Crystal	Space group	System	experiment	Theory	Calculated VBM–CBM gap [eV]
Mg2NbO3	P-3m1, #164	-	-	r2SCAN	0.0
Cu3AsTe4	I-42m	-	-	HSE12s	0.0
MgGeF6	P-31c, #163	using the MgTiF6 cell parameters	-	HSE06	8.3
Ba5Sb2OSe	P4/mmm	-	-	r²SCAN0	1.9
epsilon-InSe	P-6m2	+2.4% uniaxial strain along [11-20]	unstrained InSe (P-6m2): band gap 1.31 eV (4 K, near-band-edge photoluminescence peak)	HSE06+D3	1.0
Sr5LaN4	C2/m, #12	ε_biax = +1% in the (100) plane	-	r2SCAN	0.0
CoAg6Cu5	Immm, #71	using the CoPt6Cu5 cell parameters	-	r2SCAN	0.0
Ba2MnAl2O6	R-3m, #166	-	-	HSE06	1.5
MgLu3Rh3Cu2	Amm2, #38	ε_biax = +0.8% in the (001) plane	-	r2SCAN	0.0
Sr2ZnPBi	Cmc2_1, #36	at a pressure of 2 GPa	-	HSE06	0.4
ordered Ge0.5Sn0.5S0.75Te0.25	Cm, #8	-	-	HSE06	0.4
Ti5RuFe4	P4/mmm, #123	under uniaxial strain of +2.4% in the [110] direction	-	HSE06	0.0
BNH2	P43212	-	-	LMBJ	6.5
OsTe2Br12	C2/m	-	-	HSE12s	1.3
CdZn4S3Te2	Imm2	-	-	HLE17	1.4
AgAl	P6/mmm	on the lattice of AgIn	-	SCAN	0.0
Pd8Al	I4/mmm	-	-	LDA	0.0
W3VN4	Fmm2, #42	-	-	PBEsol+DMFT	0.0
Cd2PbO4	Pbam, #55	-	Cd2PbO4 (amorphous): optical gap 1.8 eV	PBEsol	0.0
TiRhAgAl	I-4m2, #119	-	-	LDA	0.0
TeSe3O	P1, #1	+4.5% [010] uniaxial strain, lateral dimensions fixed	-	HSE06	1.8
Ag3Sn4	P-3m1, #164	-	-	BEEF-vdW	0.0
CsAcTe2	P6_3/mmc, #194	-	-	HSEsol	2.5
Pb7S2Se2Te3	R-3m, #166	-	-	mBEEF	0.8